First-principles data

| compound | symmetry | case | experimental value | method | result |
|---|---|---|---|---|---|
| WTi<sub>4</sub>C<sub>5</sub> | C2/m, No. 12 | - | - | anisotropic Eliashberg theory in r²SCAN | Tc within anisotropic Migdal-Eliashberg theory at the r2SCAN level 2.2 K |
| In<sub>2</sub>TeS<sub>4</sub> | I4/m, No. 87 | - | - | r²SCAN | K<sub>0</sub> 21 GPa |
| ZnCu<sub>2</sub>Zr | Fm-3m, No. 225 | - | - | r²SCAN | line resistivity at 8 nm linewidth and 300 K (square cross-section, r2SCAN) 34.6 uOhm cm |
| Zn<sub>3</sub>SeS<sub>2</sub> | Cc, No. 9 | - | - | r²SCAN | magnetic moment 0.00 μ_B/atom |
| A15 Mo3Al | Pm-3n | (100) surface | - | r²SCAN | surface energy per unit area 2.96 J/m² |
| InHgCuTe<sub>3</sub> | Cc, No. 9 | - | - | an independent-particle absorption spectrum (r²SCAN, shifted to HSE06's gap) | calculated absorption onset offset E<sub>onset</sub> − E<sub>g</sub> 0.09 eV; birefringence at a wavelength of 589 nm 0.168; refractive index at 589 nm 3.77 |
| CdMg<sub>2</sub>Te<sub>3</sub> | Cc, No. 9 | - | - | an optimally tuned hybrid (PBE-based, with a spin-orbit correction) | calculated optimally tuned hybrid-functional separation between the lowest direct gap and the fundamental gap 0.00 eV |
| MoCaSr<sub>2</sub>O<sub>6</sub> | P2<sub>1</sub>/c, No. 14 | - | band gap 2.7 eV (powder, diffuse reflectance) | HSE06 | calculated bandgap 3.80 eV |
| AlCo<sub>4</sub>Fe<sub>3</sub> | Im-3m, No. 229 | - | - | r²SCAN | max. atomic moment 3.05 μB; μ<sub>0M</sub> 1.90 T; magnitude of the spin polarisation of the Fermi-level density of states 62 %; lowest energy among non-FM spin configurations, referenced to FM 205 meV per magnetic atom |
| Ge2Sb2Se5 | P-3m1 | - | - | rev-vdW-DF2 | cell volume per atom 25.1 Å3/atom |
| Al<sub>5</sub>CuS<sub>8</sub> | F-43m, No. 216 | - | - | r²SCAN | cell volume per atom 17.6 Å3/atom |
| ZnMgSeS | P3m1, No. 156 | - | - | HSE06 | calculated smallest direct band-gap energy E<sub>g</sub>,dir 3.09 eV |
| CsYHgSe3 | Cmcm | - | - | HSE06 | magnetic moment 0.00 μ_B/atom |
| double perovskite MoMnBa<sub>2</sub>O<sub>6</sub> | Fm-3m, No. 225 | - | - | HSE06 | calculated smallest direct band-gap energy E<sub>g</sub>,dir 2.27 eV |
| gallium sesquiselenide (Ga<sub>2</sub>Se<sub>3</sub>) | R-3m, No. 166 | - | - | HSE06+D3 | ρ 6.04 g/cc; formation energy with respect to competing phases 139 meV/atom |
| Fe3Pt | P63/mmc | (10-10) surface | - | r²SCAN | surface energy per unit area 1.99 J/m² |
| Al2Si2O7 | C2/c | - | - | r²SCAN+U | cell volume per atom 10.5 Å3/atom |
| chalcostibite copper antimony disulphide | Pnma, No. 62 | temperature: 600, bands: hse06, doping: 19 | - | r²SCAN's bands fitted to HSE06's (with spin-orbit coupling) | E<sub>g</sub> used (HSE06+SOC, < 0 for band overlap) 1.60 eV |
| InMg<sub>2</sub>AgS<sub>4</sub>(11-1) surface | Cm, No. 8 | - | - | r²SCAN+rVV10 | surface energy per unit area 0.62 J/m² |
| zinc pyroarsenate (Zn<sub>2</sub>As<sub>2</sub>O<sub>7</sub>) | C2/m, No. 12 | - | - | TASK | excess of the minimum direct energy gap over E<sub>g</sub> (DFT, TASK functional) 0.46 eV |
| CrB-type VB | Cmcm | - | - | linear response in r²SCAN | λ 0.20 |
| Ag<sub>2</sub>Te<sub>3</sub> | Fdd2, No. 43 | - | - | r²SCAN+rVV10 | ρ 7.53 g/cc; formation energy with respect to competing phases 109 meV/atom; atomization energy per atom 2.71 eV/atom; electronic density of states at the Fermi level N(E<sub>F</sub>) 0.37 per eV per atom |
| Ni<sub>2</sub>Ti<sub>4</sub>As<sub>3</sub> | Amm2, No. 38 | - | - | r²SCAN+rVV10 | magnetic moment 0.00 μ_B/atom |
| ThNbC2 | Pnma | (102) surface | - | r²SCAN+rVV10 | work function Φ 2.97 eV |
| TiHf<sub>2</sub>O<sub>6</sub>(31-1) surface | C2/c, No. 15 | - | - | r²SCAN | IP 7.52 eV |
| AlZr6N4 | Cmcm | - | - | r²SCAN+rVV10 | spectral bandwidth of optical hyperbolicity 0.00 eV; CIELAB chroma C*<sub>ab</sub> 5; L* colour parameter 76; redness (a*) 4; colour coordinate b* 1; smallest principal plasma frequency ħω_p 2.33 eV |
| GaMg<sub>2</sub>AgS<sub>4</sub> | I-42m, No. 121 | - | - | TASK | excess of the minimum direct energy gap over E<sub>g</sub> (DFT, TASK functional) 0.12 eV |
| SrSbO<sub>2</sub>Cl | Cmcm, No. 63 | - | - | G0W0@r²SCAN, with spin-orbit coupling where it matters, averaged at 300 K, over all directions | avg. m<sub>h</sub>* at the G0W0 level 2.561 m₀ |
| TaTe<sub>5</sub>(041) surface | Cmcm, No. 63 | - | - | r²SCAN+rVV10 | work function Φ 4.39 eV |
| TlTeSe<sub>2</sub>(011) surface | P-1, No. 2 | - | - | r²SCAN+rVV10 | work function Φ 4.24 eV |
| MgNa<sub>2</sub>SiO<sub>4</sub> | Pc, No. 7 | - | - | HSE06 | calculated smallest direct band-gap energy E<sub>g</sub>,dir 5.75 eV |
| InTh<sub>2</sub>(211) surface | I4/mcm, No. 140 | - | - | r²SCAN | work function Φ 3.56 eV |